DFT results

formula, symmetry, case, experiment, theory, remark, result
β-RuP4, P-1, -, "a = 4.713 Å (diffraction, on the paper's own axes)", LDA, -, unit-cell parameter a 4.674 Å; lattice constant b 7.093 Å; lattice parameter c 7.470 Å
1T-titanium(IV) sulfide, "P-3m1, trigonal", "neutral Ti monovacancy (VTi), under +3% of biaxial strain in the (0001) plane, 27-atom cell, S-rich", -, LDA, -, formation energy E_f 2.80 eV
CuSn4, Ccce, "(110) surface, 11.1 Å film", -, PBEsol, -, surface energy per unit area 0.57 J m-2
beta-nickel monoaluminide(110) surface, -, 16.4 Å film, -, PBEsol, doubtful: it includes the strain energy of another functional's geometry, surface energy per unit area 1.86 J m-2
HfZrN2, "P-1, triclinic", -, -, r2SCAN, -, electronic DOS in a window of about ±0.4 eV centered on the Fermi energy 0.315 states/eV per atom
WRuO4(001) surface, "P-421m, tetragonal", 11.3 Å film, -, PET-OMat-S (machine-learned potential), -, surface energy per unit area 1.86 J m-2
Ni3Cd2Sn2(110) surface, "C2/m, monoclinic", 3.9 Å film, -, PBE, -, electronic DOS in a window of about ±0.2 eV centered on the Fermi energy 0.722 states/eV per atom
Cd2PCl(11-20) surface, "R3m, rhombohedral", 10.8 Å film, -, r2SCAN, -, E_vac − E_VBM 5.09 eV